## SrPbF6 (R-3m)
PBEsol+U results
cell volume per atom: 14.5 Å³ per atom
lab value: SrPbF6 (P42/mmc): volume 15.20 Å³/atom (diffraction)

## KAgTe (P6_3/mmc, hexagonal)
PBEsol results
cell volume per atom: 30.9 Å³ per atom

## MgGeS3 (R-3, rhombohedral)
HSE06 results
cell volume per atom: 18.9 Å³ per atom

## Cd2STe (Pmn21), at 2 GPa
Stillinger-Weber (force field) results
cell volume per atom: 28.0 Å³ per atom

## H2Hg2O3 (P-3m1, trigonal)
PBEsol+D3(BJ) results
cell volume per atom: 11.4 Å³ per atom

## tungstenite (tungsten disulfide) (P6_3/mmc, hexagonal), -4.5% uniaxial strain along [1-100]
r2SCAN+D3(BJ) results
cell volume per atom: 17.5 Å³ per atom
lab value: unstrained WS2 (P63/mmc): volume 17.68 Å³/atom (diffraction)

## KCuH2 (C2/m, monoclinic)
r²SCAN results
cell volume per atom: 15.7 Å³ per atom

## LaNaOSe (P4/nmm)
PBEsol results
cell volume per atom: 20.7 Å³ per atom

## TaNb3C2P2 (P3m1, trigonal)
r2SCAN+SOC results
cell volume per atom: 13.6 Å³ per atom

## fluorine (F) (Fmmm, orthorhombic)
r2SCAN+D3(BJ) results
remark: doubtful: two programs disagree under rVV10
cell volume per atom: 14.6 Å³ per atom

## Y2AuAg (Amm2, orthorhombic)
PET-OMat-S (machine-learned potential) results
cell volume per atom: 24.4 Å³ per atom

## SrIrCuZn (R3m, rhombohedral)
r²SCAN results
cell volume per atom: 21.2 Å³ per atom

## SnGe3Se3Te (Pm)
rVV10 results
cell volume per atom: 27.5 Å³ per atom

## platinum (Pt) (Cmcm, orthorhombic)
PBEsol results
cell volume per atom: 15.1 Å³ per atom
lab value: Pt (Fm-3m): volume 15.09 Å³/atom (diffraction)

## CaLaPt4 (C2/m, monoclinic)
vdW-DF2 results
cell volume per atom: 24.5 Å³ per atom

## PbSnS2 (R-3m, rhombohedral), +1.5% biaxial strain in the (0001) plane
MS1 results
cell volume per atom: 26.1 Å³ per atom

## PdCd (Pnma, orthorhombic)
PET-MAD-S 1.6 (machine-learned potential) results
cell volume per atom: 17.0 Å³ per atom
lab value: PdCd (P4/mmm): volume 16.64 Å³/atom (diffraction)

## Ca2Zr2PbGeO10 (P1, triclinic)
r²SCAN results
cell volume per atom: 13.7 Å³ per atom

## Cd2PAt (I-42d, tetragonal)
PBEsol results
cell volume per atom: 32.1 Å³ per atom

## Mg2Cd3S3Te2 (R3m)
HSE06 results
cell volume per atom: 28.3 Å³ per atom

## HfTi2InB (P4/mmm, tetragonal)
TM results
cell volume per atom: 17.0 Å³ per atom

## ScYN2 (Pmmm, orthorhombic)
PBEsol results
cell volume per atom: 12.8 Å³ per atom

## Li2ZnBr3Cl (Cm, monoclinic)
PBEsol results
cell volume per atom: 25.6 Å³ per atom

## L12 ZrPt3, +1.5% biaxial strain in the (001) plane
r²SCAN results
cell volume per atom: 16.5 Å³ per atom
lab value: unstrained ZrPt3 (Pm-3m): volume 15.88 Å³/atom (diffraction)

## rubidium ozonide (RbO3) (P2_1, monoclinic)
r2SCAN+rVV10 results
cell volume per atom: 16.2 Å³ per atom

## VCu (P4/nmm, tetragonal), at 16 GPa
r2SCAN-L results
cell volume per atom: 11.7 Å³ per atom

## MgLu3O (Pm-3m, cubic)
MACE-MPA-0 (machine-learned potential) results
cell volume per atom: 21.5 Å³ per atom

## MgCdSe2 (R3m, rhombohedral)
WC results
cell volume per atom: 27.0 Å³ per atom

## Si2CN4 (Aea2), +1.2% uniaxial strain along [100]
r²SCAN results
cell volume per atom: 13.3 Å³ per atom

## B4P2AsSb (R3m, rhombohedral), at 12 GPa
OFR2 results
cell volume per atom: 12.8 Å³ per atom

## ZnGa2SiAsP3 (Cm, monoclinic)
r²SCAN results
cell volume per atom: 20.2 Å³ per atom

## Ga2PbBr6 (R3, rhombohedral)
vdW-DF2 results
cell volume per atom: 36.6 Å³ per atom